{"formula": "27R-silicon carbide", "case": "+3.6% uniaxial strain along [1-100]", "xc": "GFN1-xTB (tight binding)", "theoretical energy band gap [eV]": 2.22, "observed": "unstrained SiC (phase not stated): band gap = 2.86 eV (indirect)"}
{"formula": "TaBiC2", "sg": "P63mc", "xc": "PBE+D3(BJ)", "remark": "doubtful", "cell length c [angstrom]": 14.17}
{"formula": "Tl2KAsO4", "sg": "I-42m", "xc": "SevenNet-l3i5 (machine-learned potential)", "remark": "without LO-TO splitting", "highest-frequency Γ mode without LO–TO splitting [cm^-1]": 715}
{"formula": "SnZnSc2", "sg": "P4/mmm", "xc": "SevenNet-l3i5 (machine-learned potential)", "remark": "doubtful: it relaxed to a cell whose proportions differ from the given one's by over 8%; without LO-TO splitting", "highest-frequency Γ mode without LO–TO splitting [cm^-1]": 155}
{"formula": "BAs", "case": "sheet", "xc": "SCAN", "ionization potential [eV]": 5.08}
{"formula": "PdCo3", "sg": "R-3m", "case": "-3% biaxial strain in the (0001) plane", "xc": "PET-OMat-S (machine-learned potential)", "mean atomic volume [Å^3/atom]": 11.6}
{"formula": "Mg4CdS5", "sg": "P3m1", "xc": "PET-OMat-S (machine-learned potential)", "remark": "without LO-TO splitting", "highest-frequency Γ mode without LO–TO splitting [cm^-1]": 386}
{"formula": "Bi2AlFeO6", "sg": "R3", "xc": "PBEsol", "remark": "not the ground state; without LO-TO splitting", "highest-frequency Γ mode without LO–TO splitting [cm^-1]": 672}
{"formula": "Mg2SSe", "sg": "P-4m2", "case": "+1.6% uniaxial strain along [001]", "xc": "PBE+D3(BJ)", "theoretical energy band gap [eV]": 2.86}
{"formula": "Os2P2NF", "sg": "Pc", "xc": "LDA", "average distance from the F site to its 4 nearest neighbors [angstrom]": 2.247}
{"formula": "WSeS (tungsten sulfoselenide)", "sg": "P-6m2", "case": "-0.75% uniaxial strain along [11-20]", "xc": "GFN1-xTB (tight binding)", "direction-averaged hole mass m_h (harmonic mean) [m_e]": 0.735, "energy difference ΔE with respect to the unstrained lattice [meV atom⁻¹]": 0.604, "uniaxial stress (+ tensile, − compressive) [GPa]": -1.455}
{"formula": "α-sodium hydroxide", "case": "-1.5% uniaxial strain along [010]", "xc": "HSE06@PBE", "theoretical energy band gap [eV]": 4.63}
{"formula": "Cs3Cl2Br", "sg": "Immm", "case": "-2.4% uniaxial strain along [100]", "xc": "PET-MAD-S 1.6 (machine-learned potential)", "energy difference ΔE with respect to the unstrained lattice [meV atom⁻¹]": 0.891, "uniaxial stress (+ tensile, − compressive) [GPa]": -0.262}
{"formula": "Ni2Ge3", "sg": "P-3m1", "xc": "WC", "remark": "doubtful: it relaxed to a cell whose proportions differ from the given one's by over 8%", "formation energy [eV/atom]": -0.11}
{"formula": "Y6SiC2Pb", "sg": "P4/mmm", "xc": "LDA", "density of states at the Fermi energy [states/eV per atom]": 0.421}
{"formula": "β-magnesium arsenide", "sg": "P-3m1", "xc": "PBE+D3(BJ)", "mean atomic volume [Å^3/atom]": 21.1, "observed": "Mg3As2 (Pn-3m): volume = 22.70 Å³/atom (diffraction)"}
{"formula": "AlInCu2O4", "sg": "C2/m", "xc": "PBE", "remark": "doubtful", "direction-averaged hole mass m_h (harmonic mean) [m_e]": 3.487}
{"formula": "TiZrHf2S8", "sg": "P2/m", "case": "-3% biaxial strain in the (001) plane", "xc": "PBE+D3(BJ)", "largest S–ligand distance in the first coordination shell [angstrom]": 2.522, "lattice strain perpendicular to the (001) planes [%]": 0.996}
{"formula": "ZnCdSe2", "sg": "R3m", "case": "on the lattice of CdZnS2", "xc": "PBE", "softest optical mode frequency at q = 0 (negative if unstable) [cm^-1]": 22.33}
{"formula": "Pt2Ni2GeSi3", "sg": "Pm", "xc": "PBE", "DOS within ~0.2 eV of E_F [states/eV per atom]": 0.257}
{"formula": "MnHgSSe", "sg": "Cm", "xc": "LDA", "total magnetic moment per atom [μB/atom]": 0.00}
{"formula": "L21 InAu2Yb", "xc": "PBEsol", "remark": "4f levels left out", "theoretical energy band gap [eV]": 0.00}
{"formula": "Zn6Sb3BrCl2", "sg": "P31m", "xc": "rVV10", "DOS within ~0.4 eV of E_F [states/eV per atom]": 0.176}
{"formula": "GeSi11", "sg": "Cm", "case": "+3.6% biaxial strain in the (001) plane", "xc": "PBE", "mean atomic volume [Å^3/atom]": 21.8}
{"formula": "Ru3Mo", "sg": "Pm-3m", "xc": "PBE", "DOS within ~0.2 eV of E_F [states/eV per atom]": 0.943, "average band velocity magnitude at E_F [10⁵ m/s]": 4.870, "Hill-averaged shear modulus G_H [GPa]": 160.7, "E_Hill [GPa]": 409.0, "single-crystal elastic constant C11 [GPa]": 434.6, "single-crystal elastic constant C12 [GPa]": 232.8}
{"formula": "Ni2GeSi", "sg": "Pmc21", "xc": "PET-MAD-S 1.6 (machine-learned potential)", "mean atomic volume [Å^3/atom]": 12.6}
{"formula": "FeMoB2", "sg": "Pmc21", "case": "+2% biaxial strain in the (100) plane", "xc": "PBE", "DOS within ~0.2 eV of E_F [states/eV per atom]": 0.638, "spin polarization near E_F [%]": -40.96, "max. atomic spin moment m_s [Bohr magnetons]": 1.459}
{"formula": "bcc aluminum", "xc": "r2SCAN", "density [g/cm3]": 2.781, "mean nearest-neighbor separation [angstrom]": 2.756, "a-axis lattice constant [angstrom]": 3.182, "shortest Al–X distance (X any atom) [angstrom]": 2.756, "observed": "Al (Fm-3m): density = 2.699 g/cm³ (298 K, hard drawn)"}
{"formula": "WTiV2O8", "sg": "Pm", "case": "+3.6% shear strain between [010] and [001]", "xc": "RPBE", "total magnetic moment per atom [μB/atom]": 0.27}
{"formula": "Ga4Te2SeS", "sg": "P3m1", "xc": "LDA", "bulk modulus B [GPa]": 31}
{"formula": "WTiN2", "sg": "P4/mmm", "xc": "PBEsol", "mean atomic volume [Å^3/atom]": 9.6}
{"formula": "YIn2ScN4", "sg": "P3m1", "case": "-3% biaxial strain in the (11-20) plane", "xc": "r2SCAN", "a-axis lattice constant [angstrom]": 3.604, "cell length c [angstrom]": 10.63, "density [g/cm3]": 5.647, "mean nearest-neighbor separation [angstrom]": 2.135, "shortest In–X distance (X in the first shell) [angstrom]": 2.166, "largest In–ligand distance in the first coordination shell [angstrom]": 2.202}